MgZnNI [R3m]
functional: DFT (r2SCAN)
average volume per atom: 17.1 Å^3/atom

Ge2SiN4 [Pm], ε_biax = +1% in the (001) plane
functional: DFT (PBEsol)
average volume per atom: 11.8 Å^3/atom

cubic Hf3N4
functional: PET-OMat-S (machine-learned potential)
average volume per atom: 10.8 Å^3/atom
lab value: volume = 10.75 Å³/atom (diffraction)

SrHfO3 [R3m]
functional: PET-OMAD-S (machine-learned potential)
average volume per atom: 13.8 Å^3/atom

wurtzite AlP, [1-100] axis strained uniaxially by +2%
functional: DFT (r2SCAN)
average volume per atom: 20.8 Å^3/atom

ZrTiGe2 [Pmma], ε_biax = +1% in the (001) plane
functional: MACE-MPA-0 (machine-learned potential)
remark: doubtful
average volume per atom: 18.0 Å^3/atom

CdHgZnTe3 [P3m1]
functional: Stillinger-Weber (force field)
average volume per atom: 31.9 Å^3/atom

WMoS3Se [P3m1], at 2 GPa
functional: PBE+D3(BJ)
average volume per atom: 17.3 Å^3/atom

SnSi7 [P-43m]
functional: GFN1-xTB (tight binding)
average volume per atom: 23.0 Å^3/atom

ZrSi3C4 [P3m1]
functional: GFN1-xTB (tight binding)
average volume per atom: 12.6 Å^3/atom

MgZn2Se3 [Imm2]
functional: DFT (LDA)
average volume per atom: 22.9 Å^3/atom

Ba2ScNbO6 [P4/mmm], +3% uniaxial strain along [110]
functional: DFT (r2SCAN)
average volume per atom: 14.3 Å^3/atom

Ca3Au8 [Im-3m]
functional: MACE-MPA-0 (machine-learned potential)
average volume per atom: 23.3 Å^3/atom

cubic ScN
functional: DFT (PBE)
average volume per atom: 11.5 Å^3/atom
lab value: volume = 11.39 Å³/atom (diffraction)

Pd2Ni2GeSi3 [Pm], +1.5% biaxial strain in the (001) plane
functional: MACE-MPA-0 (machine-learned potential)
average volume per atom: 14.0 Å^3/atom

Ir2CoNi5Si8 [Pm], [010] axis strained uniaxially by -2%
functional: MACE-MPA-0 (machine-learned potential)
average volume per atom: 12.6 Å^3/atom